| crystal | symmetry | case | method | result | experimental value |
|---|---|---|---|---|---|
| Pb3SeTe2 | Immm | - | r2SCAN | volume 33 Å³/atom | - |
| Na3Mn2BiO6 | C2 | +0.75% isotropic strain within the (001) plane | r2SCAN | theoretical smallest direct gap 1.401 eV | - |
| FeS2I | C2/m | - | PBEsol | density of states within about 0.4 eV of the Fermi level 0.831 states/eV per atom; largest spin moment on one atom 0.415 μB | - |
| chalcopyrite silver selenogallate | - | +2.25% shear deformation between [110] and [001] | HSE06 | theoretical band gap 1.4 eV | unstrained AgGaSe2 (I-42d): band gap = 1.8 eV (powder, optical band gap) |
| CaWO4 | I41/a | - | mBJ | theoretical smallest direct gap 5.061 eV | - |
| BaRu2Ga5 | Immm | - | r2SCAN | density of states within about 0.2 eV of the Fermi level 0.495 states/eV per atom | - |
| Zr3MoSe6 | R-3 | - | HSE06 | largest spin moment on one atom 1.755 μB | - |
| LaLuAl2O6 | P4/mmm | - | SevenNet-0 (machine-learned potential) | lowest optical phonon at the zone centre (negative if imaginary) -112.0 cm⁻¹ | - |